Relaxed structures from a DFT study of C on O's site in MgAl2O4 (Fd-3m)

They can include metastable forms and reference structures, such as a clean host or a free molecule. Learned potentials proposed many of the starting structures, and made any amorphous part.

A periodic cell (Al24CMg12O47, charge +5, net moment 1 μB), relaxed in HSE06 with forces of up to 0.14 eV/Å left:
84
Lattice="-8.0847 -4.0424 4.0424 -4.0424 4.0424 8.0847 -4.0424 8.0847 -4.0424" pbc="T T T"
Al -2.056 4.015 -1.998
Al -4.025 6.028 -2.006
O -5.927 6.14 -1.857
Al -6.053 8.078 -1.931
C -9.619 5.616 -0.284
O -9.923 4.253 -0.062
O -4.046 6.152 -0.094
Al -7.967 3.919 0.034
Al -5.847 6.052 -0.006
O -5.918 7.921 -0.043
Al -2.035 2.077 0.059
O -6.165 4.181 0.134
O -8.365 5.888 0.126
O -3.885 1.923 0.17
Mg -11.709 4.655 0.63
Mg -7.168 1.088 0.948
Mg -7.135 9.014 0.992
O -10.209 1.871 1.849
O -3.834 0.15 1.948
O -7.951 4.159 1.915
O -6.148 5.966 1.853
O -2.077 1.942 1.974
O -8.096 -0.123 2.148
Al -3.945 2.065 2.073
Al -6.01 4.02 2.052
Al -7.915 6.025 2.08
O -8.33 7.838 2.098
O -5.925 2.063 2.15
O -12.211 3.89 2.222
O -4.132 3.963 2.176
Mg -5.579 -0.258 2.47
Mg -9.149 3.044 3.03
Mg -4.98 6.994 3.068
O -8.246 -1.827 3.948
O -9.996 -0.072 3.91
O -5.936 3.998 3.941
O -8.322 6.107 3.872
O -10.063 7.888 3.87
O -4.148 2.187 3.993
Al -8.147 8.036 4.047
Al -8.106 0.062 4.08
Al -6.091 2.107 4.061
Al -12.084 4.038 4.09
Al -4.023 4.059 4.086
O -6.23 8.056 4.124
O -7.97 10.007 4.128
O -6.197 0.199 4.209
O -7.997 1.981 4.176
O -10.198 4.213 4.201
O -11.991 5.95 4.218
Al -10.135 6.069 4.327
Mg -11.06 0.995 5.085
Mg -7.123 5.051 5.076
Mg -11.134 9.093 5.109
O -8.01 8.169 5.917
O -7.958 0.146 5.977
O -6.203 2.014 5.956
O -11.986 4.144 6.033
Al -14.114 7.963 6.008
Al -6.102 0.222 6.057
Al -8.096 2.084 6.068
Al -10.094 4.052 6.123
O -3.844 4.215 6.087
O -10.231 5.95 6.129
Al -12.165 6.019 6.102
O -9.995 2.178 6.186
O -14.096 6.139 6.228
O -5.989 6.183 6.182
O -12.242 7.917 6.232
O -8.219 3.979 6.262
Mg -5.08 3.026 7.038
Mg -9.033 -0.997 7.113
Mg -9.028 7.084 7.152
Al -10.044 2.014 7.979
O -8.168 2.137 7.997
O -12.363 6.177 8
Al -8.001 4.057 8.14
Al -14.188 5.814 8.07
O -9.95 3.869 8.233
O -10.158 0.171 8.264
O -11.896 1.921 8.328
O -6.031 4.185 8.261
Al -12.244 2.043 10.163
O -9.961 1.86 10.555

A periodic cell (Al24CMg12O47, charge +1, net moment 3 μB), relaxed in HSE06:
84
Lattice="-8.0847 -4.0424 4.0424 -4.0424 4.0424 8.0847 -4.0424 8.0847 -4.0424" pbc="T T T"
Al -2.03 4.032 -2.005
Al -4.053 6.034 -1.996
Al -6.081 8.068 -1.983
O -5.958 6.15 -1.887
O -9.979 3.895 -0.109
O -4.144 6.158 -0.091
O -5.947 7.955 -0.077
Al -2.042 2.028 0.017
Al -8.077 4.032 0.029
Al -6.039 6.047 0.01
O -3.928 1.894 0.149
O -6.166 4.147 0.143
O -7.955 5.949 0.15
Mg -11.362 4.812 0.789
Mg -7.067 1.004 1.038
Mg -7.074 9.083 1.024
O -3.93 0.096 1.945
O -10.232 1.897 1.919
O -2.126 1.896 1.939
O -7.953 4.159 1.941
O -6.116 5.95 1.938
Al -6.03 4.023 2.04
C -10.114 6.049 2.038
Al -7.936 6.052 2.04
O -8.207 -0.109 2.141
Al -4.031 2.008 2.059
O -5.947 2.127 2.149
O -8.235 7.939 2.137
O -12.26 3.895 2.171
O -4.138 3.916 2.159
Mg -9.115 3.04 3.037
Mg -5.059 -1.022 3.073
Mg -5.017 7.073 3.074
O -8.226 -1.892 3.926
O -10.01 -0.109 3.945
O -5.948 3.939 3.948
O -8.232 6.159 3.92
O -10.015 7.939 3.916
Al -6.076 2.043 4.037
O -4.16 2.125 3.968
Al -8.099 0.008 4.052
Al -12.123 4.031 4.073
Al -4.033 4.031 4.068
Al -8.091 8.084 4.061
O -6.182 0.128 4.178
O -7.987 1.92 4.164
O -10.211 4.158 4.2
O -12.002 5.949 4.196
Al -10.112 6.051 4.215
O -6.196 8.174 4.156
O -7.993 9.995 4.159
Mg -11.113 1.003 5.085
Mg -7.082 5.041 5.07
Mg -11.129 9.083 5.077
O -7.973 0.127 5.97
O -6.193 1.953 5.959
O -12.008 4.147 5.985
O -3.925 4.152 5.996
O -10.213 5.949 6.035
O -7.996 8.174 5.956
Al -6.081 0.136 6.07
Al -8.114 2.042 6.074
Al -10.111 4.023 6.122
Al -12.141 6.047 6.112
Al -14.136 8.069 6.07
O -10.002 2.127 6.206
O -8.204 3.938 6.204
O -14.038 6.151 6.194
O -5.969 6.172 6.182
O -12.229 7.955 6.204
Mg -9.079 -1.023 7.091
Mg -5.077 3.033 7.075
Mg -9.077 7.072 7.134
O -8.185 2.125 7.99
O -9.993 3.916 8.014
O -12.243 6.159 8.007
Al -10.094 2.008 8.121
Al -8.084 4.031 8.118
Al -14.148 6.034 8.099
O -10.207 0.096 8.221
O -12.003 1.894 8.224
O -6.156 4.152 8.228
O -10.212 1.898 10.027
Al -12.134 2.027 10.111

A periodic cell (Al24CMg12O47, charge +1, net moment 1 μB), relaxed in HSE06 with forces of up to 0.16 eV/Å left:
84
Lattice="-8.0847 -4.0424 4.0424 -4.0424 4.0424 8.0847 -4.0424 8.0847 -4.0424" pbc="T T T"
Al -2.027 4.033 -2.001
Al -4.056 6.035 -1.992
Al -6.086 8.068 -1.985
O -5.966 6.149 -1.884
O -9.985 3.895 -0.112
O -4.145 6.158 -0.087
O -5.949 7.957 -0.077
Al -2.045 2.025 0.016
Al -8.086 4.035 0.031
Al -6.041 6.051 0.013
O -3.933 1.897 0.143
O -6.175 4.152 0.146
O -7.968 5.953 0.167
Mg -11.368 4.814 0.791
Mg -7.064 1.004 1.039
Mg -7.073 9.09 1.017
O -3.936 0.092 1.945
O -10.234 1.897 1.919
O -2.123 1.897 1.939
O -7.965 4.172 1.947
O -6.12 5.955 1.941
Al -6.034 4.027 2.041
C -10.156 6.034 2.023
O -8.205 -0.11 2.139
Al -4.029 2.005 2.053
O -5.946 2.132 2.149
Al -7.937 6.066 2.059
O -8.221 7.949 2.139
O -12.269 3.888 2.17
O -4.142 3.913 2.159
Mg -9.116 3.037 3.039
Mg -5.063 -1.025 3.074
Mg -5.016 7.08 3.074
O -8.234 -1.896 3.917
O -10.009 -0.11 3.948
O -5.946 3.937 3.945
O -8.215 6.161 3.935
O -10.012 7.938 3.915
Al -6.078 2.042 4.037
O -4.163 2.128 3.96
Al -8.096 0.002 4.05
Al -12.121 4.031 4.069
Al -4.03 4.034 4.068
Al -8.09 8.085 4.062
O -6.18 0.128 4.176
O -7.987 1.916 4.166
O -10.207 4.157 4.203
O -11.987 5.948 4.189
Al -10.092 6.05 4.21
O -6.195 8.18 4.16
O -7.991 9.992 4.162
Mg -11.114 1.001 5.086
Mg -7.075 5.035 5.076
Mg -11.128 9.082 5.074
O -7.962 0.12 5.968
O -6.19 1.948 5.959
O -3.925 4.149 5.993
O -12.005 4.153 5.982
O -10.21 5.948 6.031
O -7.994 8.177 5.957
Al -6.065 0.13 6.067
Al -8.112 2.04 6.075
Al -10.108 4.019 6.123
Al -12.137 6.053 6.114
Al -14.136 8.067 6.069
O -10 2.123 6.206
O -8.202 3.936 6.205
O -14.034 6.149 6.189
O -5.97 6.173 6.181
O -12.227 7.96 6.204
Mg -9.073 -1.026 7.089
Mg -5.075 3.03 7.076
Mg -9.082 7.079 7.134
O -8.186 2.125 7.99
O -9.992 3.913 8.014
O -12.24 6.16 8.011
Al -10.095 2.004 8.12
Al -8.082 4.033 8.119
Al -14.145 6.039 8.098
O -10.203 0.092 8.218
O -12.005 1.897 8.221
O -6.157 4.148 8.225
O -10.211 1.895 10.025
Al -12.134 2.025 10.108

A periodic cell (Al24CMg12O47, charge +6), relaxed in DD-RSH-CAM with forces of up to 0.37 eV/Å left:
84
Lattice="-8.0847 -4.0424 4.0424 -4.0424 4.0424 8.0847 -4.0424 8.0847 -4.0424" pbc="T T T"
Al -4.197 6.091 -2.021
O -5.985 6.131 -1.849
O -9.933 3.939 -0.217
O -3.926 6.219 -0.159
Al -8.061 4.064 -0.145
O -5.942 7.93 -0.07
Al -6.085 6.057 0.008
Al -2.043 1.98 0.053
O -3.909 1.917 0.163
O -6.201 4.168 0.206
O -7.96 5.964 0.207
Mg -11.477 4.686 0.606
Mg -7.078 9.136 0.957
Mg -7.114 1.043 1.08
O -3.924 0.099 1.946
O -8.346 4.297 1.91
O -6.074 5.93 1.937
Al -2.073 0.018 2.047
O -2.128 1.908 1.951
O -9.782 2.626 2.011
Al -7.811 6.243 2.032
O -8.228 -0.133 2.148
Al -4.037 1.975 2.082
O -12.3 3.915 2.134
Al -5.905 4.001 2.064
O -8.222 8.004 2.124
O -5.972 2.157 2.151
O -4.144 3.849 2.223
C -9.333 3.731 2.445
Mg -5.06 -1.003 3.069
Mg -4.936 7.134 3.058
O -9.89 4.226 3.483
O -8.218 6.24 3.838
O -10.001 0.089 3.894
Mg -9.792 2.133 3.939
O -5.979 3.963 3.907
O -9.953 8.005 3.867
O -8.255 -1.864 3.95
Al -6.094 2.078 4.019
O -4.199 2.144 3.97
Al -12.221 4.074 3.995
Al -8.017 8.191 4.047
Al -8.019 -0.014 4.077
Al -4.036 4.029 4.103
O -11.809 5.905 4.073
O -6.148 0.107 4.228
O -7.941 1.896 4.196
Al -10.011 6.232 4.242
O -6.112 8.302 4.213
O -7.855 10.107 4.223
Mg -11.144 9.149 5
Mg -7.107 5.017 5.051
Mg -11.247 0.892 5.228
O -11.874 4.163 5.844
O -7.897 0.125 5.994
O -6.19 2.039 5.957
O -9.988 2.214 5.973
O -3.891 4.168 6.003
O -10.117 5.921 5.97
Al -12.074 6.072 6.028
O -7.885 8.294 5.954
Al -6.052 0.291 6.056
Al -8.071 2.074 6.089
O -13.958 6.153 6.086
Al -6.035 7.878 6.06
O -12.168 7.962 6.104
O -8.241 3.971 6.218
O -5.979 6.117 6.216
Al -10.078 4.068 6.318
Mg -5.067 3.069 7.05
Mg -9.041 -1.009 7.072
Mg -9.043 7.108 7.15
O -8.238 2.157 7.948
Al -14.045 6.11 7.919
O -12.187 6.199 7.911
O -10.021 3.907 8.072
Al -8.074 4.05 8.14
O -10.198 0.126 8.183
O -11.985 1.901 8.209
Al -10.096 2.014 8.189
O -6.148 4.136 8.247
Al -10.064 0.012 10.035
O -10.198 1.899 10.032
Al -12.099 2.021 10.108

A periodic cell (Al24CMg12O47, charge +5, net moment 1 μB), relaxed in DD-RSH-CAM with forces of up to 0.28 eV/Å left:
84
Lattice="-8.0847 -4.0424 4.0424 -4.0424 4.0424 8.0847 -4.0424 8.0847 -4.0424" pbc="T T T"
Al -2.066 4.012 -1.991
Al -4.027 6.03 -2.01
O -5.926 6.142 -1.852
Al -6.055 8.077 -1.937
C -9.62 5.59 -0.277
O -9.929 4.252 -0.072
O -4.047 6.158 -0.099
O -5.915 7.92 -0.052
Al -7.96 3.913 0.041
Al -5.833 6.054 -0.007
Al -2.039 2.079 0.057
O -6.163 4.187 0.137
O -8.382 5.85 0.14
O -3.882 1.923 0.169
Mg -11.71 4.667 0.632
Mg -7.158 1.073 0.965
Mg -7.126 9.02 0.995
O -10.216 1.86 1.848
O -6.152 5.967 1.847
O -3.831 0.163 1.934
O -7.938 4.159 1.917
O -2.083 1.944 1.968
Al -3.946 2.069 2.071
Al -6.007 4.021 2.051
Al -7.909 6.024 2.087
O -8.333 7.835 2.098
O -8.104 -0.132 2.154
O -5.919 2.069 2.161
O -12.225 3.886 2.213
O -4.134 3.961 2.177
O -5.906 -2.188 2.496
Mg -5.545 -0.278 2.505
Mg -9.145 3.042 3.03
Mg -4.983 7.005 3.066
O -8.262 -1.831 3.936
O -9.996 -0.074 3.911
O -5.929 3.992 3.936
O -8.322 6.111 3.871
O -10.058 7.887 3.869
O -4.142 2.192 3.992
Al -8.152 8.03 4.05
Al -8.109 0.061 4.074
Al -6.09 2.111 4.062
Al -12.085 4.044 4.079
Al -4.019 4.06 4.084
O -6.236 8.061 4.13
O -7.96 9.998 4.134
O -6.207 0.216 4.21
O -7.995 1.981 4.181
O -10.207 4.218 4.195
O -11.99 5.95 4.222
Al -10.136 6.072 4.326
Mg -11.063 0.998 5.08
Mg -7.122 5.046 5.076
Mg -11.144 9.096 5.112
O -8.009 8.174 5.916
O -7.952 0.152 5.968
O -6.199 2.016 5.958
O -11.984 4.148 6.025
Al -14.113 7.966 6.01
Al -6.101 0.235 6.057
Al -8.093 2.088 6.065
Al -10.096 4.052 6.104
O -3.841 4.223 6.085
O -10.23 5.946 6.115
Al -12.162 6.018 6.107
O -9.992 2.183 6.182
O -14.085 6.148 6.241
O -5.995 6.188 6.181
O -12.244 7.906 6.242
O -8.228 3.977 6.261
Mg -5.073 3.028 7.047
Mg -9.033 -0.993 7.108
Mg -9.033 7.081 7.149
Al -10.049 2.017 7.964
O -8.176 2.139 7.987
O -12.354 6.174 8.008
Al -8.013 4.059 8.136
Al -14.182 5.805 8.075
O -9.949 3.859 8.227
O -10.156 0.179 8.272
O -11.898 1.92 8.327
O -6.039 4.191 8.262
Al -12.262 2.045 10.157

A periodic cell (Al24CMg12O47, charge +4), relaxed in DD-RSH-CAM with forces of up to 0.25 eV/Å left:
84
Lattice="-8.0847 -4.0424 4.0424 -4.0424 4.0424 8.0847 -4.0424 8.0847 -4.0424" pbc="T T T"
Al -2.029 4.012 -2
Al -4.015 6.059 -1.995
Al -6.073 8.082 -1.948
O -5.951 6.151 -1.829
O -4.031 6.189 -0.089
Al -2.033 2.072 0.007
Al -7.91 3.926 0.008
Al -5.801 6.08 0.023
O -5.945 7.938 -0.046
O -3.887 1.885 0.131
O -6.146 4.231 0.114
O -8.424 5.878 0.233
O -9.969 4.424 0.265
Mg -11.919 4.543 0.486
C -9.551 5.481 0.825
Mg -7.073 1.017 1.025
Mg -7.084 9.104 1.034
O -3.881 0.112 1.904
O -10.217 1.89 1.858
O -2.121 1.907 1.935
O -7.893 4.177 1.92
O -6.139 5.983 1.864
Al -4 2.028 2.034
Al -5.999 4.022 2.05
O -8.212 -0.1 2.103
O -5.926 2.144 2.119
O -4.141 3.937 2.121
O -8.279 7.889 2.125
O -12.257 3.905 2.21
Al -7.887 6.071 2.185
Mg -5.164 -0.86 2.897
Mg -9.126 3.056 3.027
Mg -4.986 7.049 3.054
O -8.224 -1.824 3.904
O -10.012 -0.091 3.914
O -5.926 3.962 3.931
O -8.287 6.143 3.932
O -10.048 7.893 3.853
Al -8.104 0.034 4.027
Al -6.087 2.062 4.004
O -4.156 2.159 3.956
Al -4.027 4.046 4
O -7.99 1.94 4.144
Al -12.08 4.082 4.067
Al -8.145 8.069 4.062
O -6.245 8.107 4.113
O -6.186 0.155 4.15
O -10.203 4.231 4.194
O -12.003 5.984 4.212
O -7.963 10.065 4.154
Al -10.134 6.075 4.301
Mg -11.045 1.006 5.096
Mg -7.072 5.039 5.085
Mg -11.126 9.101 5.078
O -7.948 0.124 5.933
O -6.207 1.947 5.906
O -8.004 8.21 5.917
Al -6.1 0.161 6.014
O -12.013 4.19 5.992
Al -8.114 2.054 6.052
Al -10.103 4.047 6.133
O -3.845 4.191 6.144
O -10.247 5.998 6.087
Al -12.166 6.057 6.106
O -9.986 2.164 6.206
O -8.196 3.951 6.213
O -5.966 6.184 6.174
O -14.072 6.256 6.284
O -12.281 7.991 6.269
Mg -9.052 -1.018 7.042
Mg -5.114 2.981 6.977
Mg -9.021 7.087 7.133
O -8.164 2.148 7.973
O -9.984 3.931 8.011
O -12.319 6.204 8.032
Al -10.089 2.041 8.085
Al -8.069 4.045 8.096
Al -14.163 5.843 8.096
O -10.214 0.098 8.168
O -12.005 1.866 8.221
O -5.992 4.176 8.246
Al -10.084 0.041 9.959
O -10.192 1.909 9.964
Al -12.136 2.059 10.097

A periodic cell (Al24CMg12O47, charge +3, net moment 1 μB), relaxed in DD-RSH-CAM with forces of up to 0.15 eV/Å left:
84
Lattice="-8.0847 -4.0424 4.0424 -4.0424 4.0424 8.0847 -4.0424 8.0847 -4.0424" pbc="T T T"
Al -4.051 6.024 -2.038
O -5.969 6.141 -1.901
O -9.974 3.926 -0.107
O -4.133 6.152 -0.127
O -5.906 7.982 -0.133
Al -2.05 2.009 -0.025
Al -8.082 4.075 0.047
Al -6.023 6.05 -0.024
O -3.958 1.91 0.123
O -6.178 4.16 0.146
O -7.963 5.966 0.178
Mg -11.279 4.907 0.864
Mg -7.053 1.001 1.042
Mg -7.038 9.081 1.008
O -3.959 0.09 1.907
O -10.223 1.895 1.916
O -2.174 1.854 1.885
O -7.963 4.207 1.949
O -6.059 5.956 1.909
Al -10.096 -0.001 2.024
Al -2.051 -0.04 2.002
Al -4.059 1.99 2.028
Al -6.018 4.015 2.031
Al -7.825 6.065 2.027
O -8.193 -0.109 2.126
O -12.262 3.842 2.1
O -8.214 7.904 2.1
O -5.962 2.122 2.171
O -4.134 3.897 2.157
C -11.276 6.444 2.41
Mg -9.084 3.014 3.046
Mg -4.984 7.128 3.022
Mg -5.054 -1.022 3.058
O -11.846 6.067 3.643
O -8.216 6.164 3.849
O -8.22 -1.932 3.857
O -5.96 3.91 3.94
O -9.923 7.984 3.923
O -9.958 -0.138 3.968
Al -8.068 -0.069 3.965
Al -6.062 2.019 4.04
O -4.16 2.116 3.96
Al -12.098 3.966 3.964
Al -4.064 4.047 4.064
O -10.208 4.223 4.135
Al -8.039 8.11 4.054
O -6.172 8.202 4.13
O -7.962 9.988 4.126
O -6.178 0.098 4.228
Al -9.99 6.1 4.196
O -8.003 1.822 4.261
Mg -7.041 5.09 5.029
Mg -11.139 9.102 5.035
Mg -11.115 0.993 5.051
O -12.029 4.279 5.852
O -7.963 8.177 5.933
O -6.242 1.932 5.988
O -3.932 4.158 5.957
O -10.277 6.017 5.96
O -7.795 -0.412 6.086
Al -5.951 0.17 6.09
Al -8.11 2.257 6.06
Al -10.138 4.073 6.06
O -9.988 2.161 6.153
O -8.237 4.042 6.152
O -13.988 6.186 6.162
O -5.967 6.201 6.159
O -12.229 7.959 6.191
Al -12.133 6.103 6.275
Mg -9.393 -1.01 7.08
Mg -5.061 3.058 7.08
Mg -9.088 7.107 7.109
O -8.211 2.151 7.912
O -10.023 3.948 7.937
Al -10.122 2.046 8.094
Al -8.109 4.08 8.106
Al -14.153 6.067 8.116
O -12.243 6.19 8.059
O -10.246 0.152 8.227
O -12.017 1.918 8.191
O -6.205 4.149 8.184
O -10.214 1.919 9.992
Al -10.105 0.023 10.116
Al -12.139 2.016 10.075

A periodic cell (Al24CMg12O47, charge +2), relaxed in DD-RSH-CAM:
84
Lattice="-8.0847 -4.0424 4.0424 -4.0424 4.0424 8.0847 -4.0424 8.0847 -4.0424" pbc="T T T"
Al -4.049 6.027 -2.018
O -5.983 6.142 -1.874
O -9.982 3.934 -0.107
O -4.137 6.166 -0.108
O -5.918 7.987 -0.12
Al -2.05 2.005 -0.035
Al -6.024 6.061 -0.003
O -3.959 1.904 0.115
Al -8.092 4.084 0.055
O -6.182 4.162 0.151
O -7.97 5.973 0.186
Mg -11.319 4.922 0.886
Mg -7.055 0.996 1.041
Mg -7.048 9.086 1.017
O -3.962 0.086 1.901
O -10.21 1.902 1.926
O -2.18 1.854 1.88
O -6.078 5.963 1.925
Al -10.087 0.005 2.034
Al -2.053 -0.042 2.011
Al -4.057 1.992 2.026
Al -6.028 4.015 2.035
O -7.965 4.206 1.959
Al -7.86 6.08 2.043
O -8.19 -0.115 2.132
O -12.288 3.815 2.1
O -4.144 3.899 2.148
O -8.208 7.923 2.127
Al -10.028 8.186 2.107
O -5.963 2.12 2.166
C -11.14 6.388 2.347
Mg -4.984 7.135 3.02
Mg -5.062 -1.028 3.058
Mg -9.082 3.016 3.06
O -11.831 6.024 3.688
O -8.245 -1.954 3.817
O -5.96 3.901 3.941
O -8.214 6.187 3.868
O -9.963 -0.142 3.964
Al -8.054 -0.097 4.013
O -4.158 2.111 3.952
Al -12.09 4.015 3.951
O -9.9 8.066 4.004
Al -6.057 1.989 4.05
Al -4.053 4.029 4.05
O -10.196 4.211 4.144
Al -10.026 6.167 4.137
Al -8.039 8.129 4.073
O -6.16 8.214 4.14
O -7.947 10.007 4.141
O -6.165 0.093 4.212
O -7.994 1.819 4.255
Mg -7.057 5.085 5.019
Mg -11.112 0.992 5.051
Mg -11.146 9.119 5.059
O -3.929 4.144 5.94
O -12.021 4.28 5.861
O -10.265 6.02 5.945
O -7.789 -0.36 6.026
O -6.23 1.907 5.989
Al -10.124 4.079 6.038
O -7.947 8.193 5.958
Al -8.094 2.218 6.061
O -5.979 6.201 6.14
O -9.979 2.148 6.152
O -8.222 4.017 6.152
O -13.984 6.186 6.165
O -12.233 7.969 6.2
Al -12.118 6.107 6.253
Mg -9.294 -1.038 7.05
Mg -5.061 3.041 7.075
Mg -9.093 7.109 7.099
O -8.211 2.147 7.92
O -10.023 3.944 7.931
Al -10.116 2.031 8.076
Al -8.113 4.071 8.096
Al -14.149 6.081 8.124
O -12.237 6.198 8.052
O -10.231 0.124 8.2
O -12.013 1.908 8.179
O -6.209 4.14 8.18
O -10.212 1.908 9.974
Al -10.105 0.014 10.108
Al -12.146 2.013 10.063

A periodic cell (Al24CMg12O47, net moment 2 μB), relaxed in DD-RSH-CAM with forces of up to 0.11 eV/Å left:
84
Lattice="-8.0847 -4.0424 4.0424 -4.0424 4.0424 8.0847 -4.0424 8.0847 -4.0424" pbc="T T T"
Al -4.048 6.06 -2.02
Al -6.07 8.08 -2.012
O -5.952 6.172 -1.907
O -9.991 3.913 -0.13
O -4.151 6.18 -0.112
O -5.945 7.966 -0.106
Al -2.037 2.035 -0.01
Al -8.075 4.045 0.008
Al -6.05 6.06 -0.002
O -3.921 1.904 0.122
O -6.156 4.159 0.112
O -7.946 5.94 0.132
Mg -11.282 4.952 0.845
Mg -7.067 1.023 1.018
Mg -7.075 9.086 1.012
O -3.923 0.108 1.922
O -10.23 1.918 1.897
O -2.122 1.906 1.908
O -7.914 4.133 1.915
O -6.142 5.944 1.918
Al -4.025 2.017 2.031
Al -6.027 4.032 2.011
O -8.215 -0.097 2.115
O -5.925 2.145 2.122
O -12.256 3.913 2.136
O -4.132 3.926 2.139
Al -7.998 6.026 2.078
C -10.064 6.123 2.07
O -8.215 7.945 2.13
Mg -9.116 3.067 3.012
Mg -5.059 -1.017 3.071
Mg -5.041 7.078 3.052
O -8.245 -1.881 3.881
O -10.011 -0.096 3.912
O -4.15 2.137 3.933
O -5.929 3.933 3.926
O -9.995 7.947 3.912
Al -8.106 0.031 4.021
Al -6.075 2.048 4.016
Al -4.026 4.038 4.045
O -8.138 6.188 3.988
Al -8.09 8.086 4.038
O -6.202 0.18 4.106
O -7.99 1.947 4.137
Al -12.119 4.044 4.053
Al -10.049 6.024 4.127
O -6.184 8.21 4.147
O -7.982 9.997 4.145
O -10.213 4.13 4.216
O -11.996 5.938 4.182
Mg -11.108 1.023 5.06
Mg -7.05 5.027 5.077
Mg -11.114 9.085 5.052
O -8.02 0.179 5.924
O -6.193 1.928 5.933
O -7.98 8.21 5.944
Al -6.117 0.063 6.009
O -12.016 4.159 5.972
O -3.927 4.158 5.959
O -10.208 5.944 5.984
Al -8.111 2.047 6.052
Al -10.116 4.031 6.101
Al -12.128 6.06 6.077
Al -14.139 8.08 6.057
Al -6.074 8.094 6.053
O -10.005 2.144 6.203
O -8.201 3.933 6.198
O -14.035 6.172 6.175
O -5.962 6.189 6.165
O -12.233 7.966 6.182
Mg -9.056 -1.017 7.068
Mg -5.068 3.024 7.059
Mg -9.075 7.078 7.085
O -8.194 2.136 7.978
O -9.988 3.926 7.995
O -12.239 6.181 7.976
Al -10.096 2.017 8.102
Al -8.082 4.038 8.101
Al -14.148 6.06 8.079
O -10.205 0.108 8.204
O -12.005 1.903 8.206
O -6.168 4.158 8.2
O -10.219 1.906 10.005
Al -12.137 2.035 10.09

A periodic cell (Al24CMg12O47, charge -1, net moment 1 μB), relaxed in DD-RSH-CAM with forces of up to 0.11 eV/Å left:
84
Lattice="-8.0847 -4.0424 4.0424 -4.0424 4.0424 8.0847 -4.0424 8.0847 -4.0424" pbc="T T T"
Al -2.03 4.056 -2.027
Al -4.051 6.06 -2.017
Al -6.071 8.068 -2.014
O -5.952 6.162 -1.916
O -9.998 3.927 -0.116
O -4.161 6.17 -0.106
O -5.957 7.958 -0.11
Al -2.027 2.027 -0.011
Al -8.073 4.05 0.009
Al -6.054 6.049 -0.008
O -3.919 1.903 0.114
O -6.143 4.145 0.101
O -7.909 5.933 0.072
Mg -7.07 1.026 1.024
Mg -11.243 5.003 0.958
Mg -7.046 9.117 1.005
O -3.924 0.108 1.917
O -10.227 1.925 1.913
O -2.12 1.903 1.903
O -7.901 4.116 1.89
O -6.158 5.942 1.904
Al -4.025 2.022 2.024
Al -6.04 4.043 2.003
Al -8.069 6.076 2.032
O -8.211 -0.103 2.121
O -5.918 2.148 2.117
O -12.279 3.896 2.147
O -4.131 3.932 2.135
C -10.013 6.137 2.093
O -8.133 8.041 2.158
Mg -9.121 3.107 3.004
Mg -5.059 -1.025 3.079
Mg -5.075 7.066 3.058
O -8.237 -1.894 3.888
O -10.008 -0.103 3.912
O -4.142 2.145 3.922
O -5.928 3.937 3.923
O -9.99 7.963 3.919
Al -8.098 0.033 4.025
Al -6.075 2.05 4.016
Al -4.022 4.038 4.04
Al -10.113 5.998 4.043
O -8.134 6.204 3.992
Al -8.09 8.083 4.034
O -6.2 0.194 4.077
O -7.991 1.962 4.126
Al -12.14 4.034 4.066
O -10.247 4.091 4.24
O -12.071 5.915 4.234
O -6.169 8.22 4.173
O -7.975 10.006 4.169
Mg -11.113 9.076 5.049
Mg -11.103 1.025 5.057
Mg -7.063 5.036 5.064
O -8.03 0.191 5.905
O -6.188 1.922 5.922
Al -6.066 -0.001 5.99
Al -8.097 2.039 6.046
O -12.033 4.14 5.999
O -3.927 4.152 5.952
O -10.227 5.932 5.969
O -7.972 8.213 5.956
Al -10.128 4.03 6.099
Al -12.137 6.052 6.087
Al -14.139 8.081 6.07
O -10.004 2.139 6.21
O -8.201 3.93 6.197
O -14.041 6.186 6.199
O -5.958 6.183 6.167
O -12.238 7.965 6.184
Mg -9.019 -1.028 7.053
Mg -5.058 3.009 7.061
Mg -9.083 7.063 7.058
O -8.193 2.136 7.979
O -9.987 3.927 7.998
O -12.24 6.181 7.981
Al -10.095 2.012 8.099
Al -8.081 4.035 8.097
Al -14.153 6.072 8.094
O -10.198 0.103 8.201
O -12.008 1.901 8.207
O -6.172 4.15 8.195
O -10.219 1.905 10.001
Al -12.135 2.026 10.099
